DFT results

Formula & Space group & Case & Functional & Remark & Calculated Eg [eV] & experiment \\
\hline
Fe3TlTe3 & P63/m & +1.6% uniaxial strain along [0001] & DFT-LDA & - & 0.0 & - \\
SnSi5Ge6 & P3m1 & +3% biaxial strain parallel to (0001), zero out-of-plane strain & PBE0 & doubtful: the step to a band edge, which was taken from another method's bands, may not hold here & 0.0 & - \\
GeS & R3m & +1.5% biaxial strain parallel to (0001), zero out-of-plane strain & DFT-LDA & - & 0.3 & unstrained GeS (Pnma): band gap 1.8 eV (300 K) \\
Li3Ti8O16 & P-4m2 & uniaxial ε_[001] = +3%, ε⊥ = 0 & optB88-vdW & - & 0.0 & - \\
Mg2CdZnO4 & P3m1 & +3.6% biaxial strain parallel to (11-20), zero out-of-plane strain & HSE06@PBE & - & 2.0 & - \\
Bi2AuCuS4 & Pm & biaxial ε∥ = -0.75%, (001) plane & PBE+D3 & doubtful: the gap is so narrow that the bands may be crossed or inverted & 0.1 & - \\
B3 MgO & - & - & r2SCAN meta-GGA & - & 4.3 & MgO (Fm-3m): band gap 7.7 eV (approximate) \\
MgZnO2 & P3m1 & +2% biaxial strain in the (0001) plane & PBE+D3 & - & 1.8 & Mg0.5Zn0.5O (alloy): band gap 4.5 eV (film, metastable solid solution) \\
CsRbSnF6 & P3m1 & - & optB88-vdW & - & 5.6 & - \\
alpha-Fe & - & uniaxial ε_[001] = -3.6%, ε⊥ = 0 & DFT (PBE) & - & 0.0 & unstrained Fe (Im-3m): band gap 0 eV (a metal, no gap) \\
Ba2TiSnO6 & Fm-3m & at p = 6 GPa & rSCAN & - & 3.5 & - \\
ZnIn2Te4 & - & sheet & DFT (PBEsol) & - & 0.0 & - \\